According to PBEsol, palmierite-type strontium orthovanadate (under biaxial strain of -1.5% in the (0001) plane) has a mean atomic volume of 13.6 Å^3/atom. As measured, unstrained Sr3V2O8 (R-3m) has a volume of 14.10 Å³/atom (diffraction).
According to PBEsol, AlTi$_{2}$N MAX phase has a mean atomic volume of 12.9 Å^3/atom.
According to BEEF-vdW, C$_{22}$H$_{10}$Cl$_{4}$N$_{2}$ [P-1, No. 2] (at 3 GPa) has a mean atomic volume of 11.2 Å^3/atom. Experimentally, C22H10Cl4N2 (P-1) at ambient pressure has a volume of 12.57 Å³/atom (174 K, diffraction).
At the AM05 level, MnAu$_{4}$Te$_{4}$ [I-42m, No. 121] shows a mean atomic volume of 26.7 Å^3/atom.
At the PBEsol level, Co9InSn2 [P-3m1] shows a mean atomic volume of 12.6 Å^3/atom.
According to PBEsol, Ni$_{2}$CrAlC [P4/mmm, No. 123] has a mean atomic volume of 10.6 Å^3/atom.
According to HSE06, Ir$_{6}$TiHf$_{2}$Sc$_{3}$ [Cmmm, No. 65] has a mean atomic volume of 16.6 Å^3/atom.
According to PBEsol, SrLa2SnO6 [R3] (R3 order with 40% unlike pairs) (remark: doubtful: a label or description may not fit the structure that was computed) has a mean atomic volume of 15.3 Å^3/atom.
At the PBEsol level, TiTaCa$_{2}$O$_{6}$ [R3, No. 146] shows a mean atomic volume of 11.7 Å^3/atom.
According to r2SCAN, CoAuO$_{2}$ [R-3m, No. 166] has a mean atomic volume of 11.0 Å^3/atom.
At the HSE06 level, Mo$_{4}$Ti$_{3}$ [I4/mmm, No. 139] (under biaxial strain of +1.6% in the (001) plane) shows a mean atomic volume of 16.1 Å^3/atom.
At the PBEsol level, CrMoSb$_{4}$ [Cm, No. 8] (under biaxial strain of -1.2% in the (001) plane) shows a mean atomic volume of 20.2 Å^3/atom.
At the HSE06+D3 level, tin tetrahydride [I-43m, No. 217] (remark: doubtful: two programs disagree under rev-vdW-DF2) shows a mean atomic volume of 17.7 Å^3/atom.
At the EAM (force field) level, alpha′-FeCo (under biaxial strain of +1.5% in the (110) plane) shows a mean atomic volume of 11.6 Å^3/atom. As measured, unstrained FeCo (Pm-3m) has a volume of 11.66 Å³/atom (diffraction).
According to PBEsol, La$_{4}$CSeS [Imma, No. 74] has a mean atomic volume of 28.0 Å^3/atom.
According to r2SCAN, CsOsBr6 [R-3m] (at 1 GPa) has a mean atomic volume of 34.7 Å^3/atom.
According to r2SCAN, TiTaCu5Pt [Pmm2] (-3.6% biaxial strain in the (001) plane) has a mean atomic volume of 13.2 Å^3/atom.
According to PBEsol, BaSrSc4O8 [P1] has a mean atomic volume of 17.4 Å^3/atom.
At the PBEsol level, AgMg$_{2}$O$_{6}$Cl [R3, No. 146] shows a mean atomic volume of 12.6 Å^3/atom.
At the MACE-MPA-0 (machine-learned potential) level, Al$_{6}$InAs$_{3}$Sb$_{4}$ [R3m, No. 160] shows a mean atomic volume of 27.7 Å^3/atom.
According to BLYP, La$_{2}$CaSe$_{3}$ [P-3m1, No. 164] has a mean atomic volume of 29.6 Å^3/atom.
At the HSE06 level, Co$_{2}$Ta [I4/mmm, No. 139] shows a mean atomic volume of 13.7 Å^3/atom. In the lab, Co2Ta (Fd-3m) shows a volume of 12.59 Å³/atom (diffraction).
At the PBEsol level, Hf2Nb2WC5 [R3m] (at 6 GPa) shows a mean atomic volume of 11.1 Å^3/atom.
According to PBEsol, Co$_{4}$FeZr [F-43m, No. 216] (under biaxial strain of -3.6% in the (001) plane) has a mean atomic volume of 11.8 Å^3/atom.